Simulation summary

BiSb3SeTe5 [R3m], +0.75% axial strain in the [001] direction | PET-MAD-S 1.6+D3(BJ) (machine-learned potential) | cell volume per atom: 32.5 Å3/atom
Ti4Ge3C [P-43m] | revTPSS | density of states within about 0.2 eV of the Fermi energy: 0.793 states/eV per atom
GeSi2 [P-3m1] | PET-MAD-S 1.6 (machine-learned potential) | cell volume per atom: 21.0 Å3/atom
tetragonal WSi2 [I4/mmm], +2% axial strain in the [001] direction | PBEsol | density of states within about 0.2 eV of the Fermi energy: 0.104 states/eV per atom | strain energy E_s: 8.110 meV atom⁻¹ | uniaxial stress (tension positive): 9.589 GPa
cubic ZrO2 [Fm-3m] | r2SCAN | unit cell dimension a: 5.089 angstrom | ρ: 6.209 g/cc | mean nearest-neighbor separation: 2.204 angstrom [expt.: a = 5.07 Å (fluorite), density = 6.09 g/cm³ (cubic, theoretical (fully dense))]
zinc-blende GaP [F-43m] | PBEsol | cell volume per atom: 20.6 Å3/atom [expt.: volume = 20.24 Å³/atom (diffraction)]
Rb4RuS4 [P-43m] | PET-OMat-S (machine-learned potential) (remark: without LO-TO splitting) | highest optical phonon frequency at Γ: 353 cm⁻¹
Sr2RhO4 [I4/mmm], at 5 GPa | PBE | density of states within about 0.2 eV of the Fermi energy: 0.501 states/eV per atom | spin polarisation in the vicinity of the Fermi level: -22.19 % | largest on-site spin moment: 0.456 μ_B
TiWO5 [Pm], constrained to the HfWO5 lattice | r2SCAN | mean nearest-neighbor separation: 1.863 angstrom | average Ti-site bond length (6 nearest neighbors): 2.101 angstrom
SrCoOTe [Cmcm] | PBEsol | cell volume per atom: 20.7 Å3/atom
TiTa [Cmmm] | r2SCAN | cell volume per atom: 17.5 Å3/atom
Ca4ZnO5 [I4/mmm], -3% axial strain in the [001] direction | PET-MAD-S 1.6+D3(BJ) (machine-learned potential) | cell volume per atom: 12.6 Å3/atom
BiSb3Te6 [R3m], +0.5% equibiaxial strain in (0001) | PBE+D3(BJ) | cell volume per atom: 32.1 Å3/atom
Rb2PdI6 [Fm-3m], +3% uniaxial strain along [111], other dimensions held | PBEsol | strain energy E_s: 2.367 meV atom⁻¹ | uniaxial stress (tension positive): 0.634 GPa
hcp Mg, -3.6% equibiaxial strain in (11-20) | LDA | density of states within about 0.2 eV of the Fermi energy: 0.398 states/eV per atom
Ir2B3C [Pmn21] | PET-OMat-S (machine-learned potential) | lowest zone-center optical phonon frequency (negative if imaginary): 36.60 cm⁻¹